Calculated properties

We ran SevenNet-0 (machine-learned potential) on RbKAl2F8 [Cmmm] and found that its lowest optical phonon at the zone centre (negative if imaginary) is -32.94 cm⁻¹.
In experiments on unstrained SiO2 (Fd-3m), the volume is 15.04 Å³/atom (diffraction). When SiO2 [Fd-3m] (+2.4% uniaxial strain along [111]) is calculated with DFT-LDA, the volume is 17.2 Å³/atom.
When Al2 Ba1 In2 [Imm2] (+3.6% biaxial strain in the (001) plane) is calculated with PET-OMat-S (machine-learned potential), the energy relative to the unstrained cell is 10.59 meV/atom and the mean in-plane stress, positive in tension is 1.411 GPa.
When Co7 Pd3 [P3m1] (+0.5% uniaxial strain along [1-100]) is calculated with DFT (PBE), the net moment is 1.31 μB/atom.
When Br1 Sb1 Sn2 [P-6m2] (on the lattice of Sn2SbCl) is calculated with PET-OMAD-S (machine-learned potential), the elastic constant C44 is 29.71 GPa, the Poisson's ratio (Hill average) is 0.386, the longitudinal speed of sound in a polycrystal is 3.184 km/s, the transverse speed of sound in a polycrystal is 1.372 km/s and the elastic Debye temperature is 149.5 K.
We ran PBE+D3 on Hg2 Te3 Zn1 [C2] and found that its mean electron mass is 0.24 m_e.
When Ti2Nb3N5 [C2/m] (+2% uniaxial strain along [100]) is calculated with r2SCAN meta-GGA, the longest distance from Nb to its first shell of neighbours is 2.237 Å and the mean transverse strain is -0.620 %.
Experiment gives unstrained Br1 Li1 (Fm-3m) a density of 3464 kg/m³ (298 K). We ran DFT (PBE) on Br1 Li1 [P6₃/mmc] (-3% biaxial strain in the (10-10) plane) and found that its lattice constant c is 6.261 Å, its density is 3.610 g/cm³, its mean distance to the nearest neighbour is 2.688 Å, its shortest distance from Li to its first shell of neighbours is 2.688 Å, its longest distance from Li to its first shell of neighbours is 2.767 Å and its strain normal to the (10-10) plane is 1.942 %.
When Co2 Fe2 Ni1 Pd3 [P2/m] is calculated with DFT (PBE), the volume is 13.0 Å³/atom.
We ran DFT (PBE) on Mn4 O3 S3 [R32] (+3% biaxial strain in the (0001) plane, other dimensions held) and found that its net moment is 0.00 μB/atom.
In the lab, VC (Fm-3m) shows a volume of 9.14 Å³/atom (diffraction). We ran WC on rock-salt VC [Fm-3m] and found that its volume is 8.8 Å³/atom.
We ran DFT-LDA on Nb1 O8 Ti2 Zr1 [C222] and found that its largest spin moment on one atom is 0.001 μB.
We ran PBE+D3 on wurtzite AlN (+0.8% biaxial strain in the (11-20) plane) and found that its lowest optical phonon at the zone centre (negative if imaginary) is 235.7 cm⁻¹.
We ran DFT-LDA on CrPC [R-3m] and found that its density of states within about 0.2 eV of the Fermi level is 0.693 states/eV per atom.
We ran DFT (PBE) on a free-standing 2D crystal of Hf3 Se8 Ta1 and found that its work function is 5.06 eV.
We ran RPBE on MoNbN2 [P4/mmm] and found that its energy of formation is -0.54 eV/atom.